## GaAs (gallium arsenide)
PBE+D3(BJ) results
volume per atom: 23.4 A^3/atom
experimental value: volume = 22.59 Å³/atom (diffraction)

## alpha-GeTe in R3m, -1% biaxial strain in the (11-20) plane
DFT-PBEsol results
volume per atom: 25.8 A^3/atom
experimental value: unstrained GeTe (Fm-3m): volume = 26.81 Å³/atom (diffraction)

## BaAgBi in P63/mmc
optB88-vdW results
volume per atom: 34.3 A^3/atom
experimental value: volume = 32.39 Å³/atom (diffraction)

## fluorite-type nickel disilicide, +1.5% biaxial strain parallel to (001)
GFN1-xTB (tight binding) results
volume per atom: 15.0 A^3/atom
experimental value: unstrained NiSi2 (Fm-3m): volume = 13.17 Å³/atom (diffraction)